Calculated properties

| Crystal | Space group | System | experiment | Theory | K$_{0}$ [GPa] |
|---|---|---|---|---|---|
| CuNb3O8 | P1 | - | - | DFT-PBEsol | 167 |
| tetragonal silicon dicarbide (SiC$_{2}$) | P4$_{2}$/mmc | - | - | DFT-r2SCAN | 150 |
| rhombohedral NaMo$_{3}$N$_{4}$ | R3m | - | - | DFT-PBEsol | 236 |
| rhombohedral CsLaTe$_{2}$ | R-3m | - | - | r2SCAN+rVV10 | 28 |
| TiMnFeBe | F-43m | - | - | DFT-r2SCAN | 153 |
| orthorhombic KPbAs | Pnma | - | - | r2SCAN+rVV10 | 19 |
| monoclinic NbIr$_{2}$B$_{2}$ | C2/m | - | - | DFT-r2SCAN | 238 |
| Nb4NiP | P4/mcc | - | - | r2SCAN+rVV10 | 210 |
| trigonal Mg$_{2}$Ga$_{2}$SeS$_{4}$ | P-3m1 | - | - | r2SCAN+rVV10 | 46 |
| monoclinic silicon arsenide (SiAs) | C2/m | non-spin-polarized | - | r2SCAN+rVV10 | 33 |
| Pb4AsP3 | P-1 | - | - | r2SCAN+rVV10 | 27 |
| monoclinic Tm$_{5}$As$_{2}$S$_{4}$ | P2/m | - | - | DFT-r2SCAN | 75 |
| rhombohedral Bi$_{2}$SeS$_{2}$ | R3m | - | - | DFT-r2SCAN | 24 |
| trigonal Mg$_{2}$PbAs$_{2}$ | P-3m1 | - | - | r2SCAN+rVV10 | 57 |
| trigonal TiNbS$_{3}$ | P3m1 | - | - | DFT-r2SCAN | 42 |
| LiBaN | P42/mmc | - | - | r2SCAN+rVV10 | 49 |
| monoclinic DyInI$_{3}$Br | P2$_{1}$/c | - | - | r2SCAN+rVV10 | 13 |
| RbNaMgCl4 | Pmc21 | - | - | DFT-r2SCAN | 27 |
| SrTi2SnO6 | Amm2 | - | - | DFT-r2SCAN | 79 |
| rhombohedral ordered Sn$_{0.75}$Ge$_{0.25}$Te | R3m | - | - | r2SCAN+rVV10 | 37 |
| trigonal Hf$_{2}$NH | P-3m1 | - | - | DFT-PBEsol | 213 |
| hexagonal LuTaP$_{2}$ | P6$_{3}$/mmc | - | - | DFT-r2SCAN | 139 |
| trigonal NaBaCu$_{2}$Sb$_{2}$ | P-3m1 | - | - | r2SCAN+rVV10 | 38 |
| orthorhombic LaAsTe | Pnma | - | - | r2SCAN+rVV10 | 64 |
| AlZr4S8 | F-43m | - | - | r2SCAN+rVV10 | 66 |
| Ti3MoC4 | P63/mmc | - | - | DFT-r2SCAN | 290 |
| chalcopyrite copper gallium sulfide | - | - | bulk modulus 97 GPa | DFT-r2SCAN | 86 |
| monoclinic Y$_{2}$AsN$_{3}$ | Cm | - | - | DFT-r2SCAN | 120 |
| tetragonal cesium hydrosulfide (CsSH) | I4/m | - | - | DFT-r2SCAN | 16 |
| triclinic Mn$_{4}$Ti$_{3}$Ge$_{5}$O$_{20}$ | P-1 | - | - | r2SCAN+U | 140 |
| cubic Ni$_{6}$SbO$_{8}$ | Fm-3m | - | - | DFT-r2SCAN | 161 |
| Tl2BiInS4 | C2/m | - | - | DFT-r2SCAN | 47 |